* CoNi5 (P4/mmm): PET-OMat-S (machine-learned potential) volume 10.8 A^3/atom
* C8H10N2O6 (P1): rVV10 (remark: doubtful: the cell isn't fully relaxed) volume 9.0 A^3/atom; vs lab value: volume 9.63 Å³/atom (293 K, diffraction)